First-principles data

According to DFT (r2SCAN), BaAg2SiO4 (I222, orthorhombic) has a mean atomic volume of 14.7 A^3/atom.
At the DFT (r2SCAN) level, La2Ac2AlN3 (I4mm) shows a mean atomic volume of 22.1 A^3/atom.
At the DFT (r2SCAN) level, CsSc2OsS2 (P-3m1, trigonal) shows a mean atomic volume of 22.6 A^3/atom.
According to r2SCAN+rVV10, RbKTi4W10Bi2 (P4mm, tetragonal) (without spin polarization) has a mean atomic volume of 21.1 A^3/atom.
Experiment gives LaTaO4 (Cmc21) a volume of 13.72 Å³/atom (diffraction). At the DFT (r2SCAN) level, LaTaO4 (P2/c, monoclinic) shows a mean atomic volume of 13.8 A^3/atom.
At the DFT (r2SCAN) level, KTlLa4O4Te3 (C2/m) shows a mean atomic volume of 25.3 A^3/atom.
According to r2SCAN+U, MoTeO6 (C2/c, monoclinic) has a mean atomic volume of 12.1 A^3/atom.
At the DFT (r2SCAN) level, YScAl2O6 (Pmn21, orthorhombic) shows a mean atomic volume of 9.8 A^3/atom.
At the DFT (r2SCAN) level, CuBe3AlO5 (R3m, rhombohedral) shows a mean atomic volume of 8.0 A^3/atom.
According to DFT (LDA), Ti5Re3Pt (P3m1, trigonal) has a mean atomic volume of 14.5 A^3/atom.
According to DFT (r2SCAN), Ni11Ir24Sb (Pmmm, orthorhombic) has a mean atomic volume of 13.3 A^3/atom.
At the DFT (r2SCAN) level, KBa3CuTe4 (R3m) shows a mean atomic volume of 39.4 A^3/atom.
At the DFT (r2SCAN) level, Zr5Co4 (I-43m, cubic) shows a mean atomic volume of 17.2 A^3/atom.
At the DFT (r2SCAN) level, IrPd4Pt19Cu8 (Cmmm, orthorhombic) shows a mean atomic volume of 14.4 A^3/atom.
At the r2SCAN+rVV10 level, Ni2SnSe2 (I4/mmm) shows a mean atomic volume of 18.2 A^3/atom.
According to DFT (r2SCAN), Ti9N11 (P4/mmm, tetragonal) has a mean atomic volume of 9.9 A^3/atom.
At the DFT-PBEsol level, BaAu2O2 (I41/amd, tetragonal) shows a mean atomic volume of 18.5 A^3/atom.
At the hybrid DFT (HSE06) level, Ca4Sb6O13 (Amm2, orthorhombic) shows a mean atomic volume of 15.9 A^3/atom.
At the r2SCAN+rVV10 level, Gd2YHO3ClF (P-3m1) shows a mean atomic volume of 15.6 A^3/atom.
At the DFT (r2SCAN) level, Ta3Sb5O16 (P1, triclinic) shows a mean atomic volume of 13.5 A^3/atom.
According to DFT (r2SCAN), Ta6W5Sn2 (I4/mmm, tetragonal) has a mean atomic volume of 18.4 A^3/atom.
According to r2SCAN+rVV10, Rh2RuS4 (C2/m, monoclinic) has a mean atomic volume of 15.8 A^3/atom.
According to DFT (r2SCAN), ScPd5Si (P4/mmm, tetragonal) has a mean atomic volume of 15.4 A^3/atom.
At the DFT (r2SCAN) level, IrPtZn2 (Fm-3m, cubic) shows a mean atomic volume of 13.8 A^3/atom.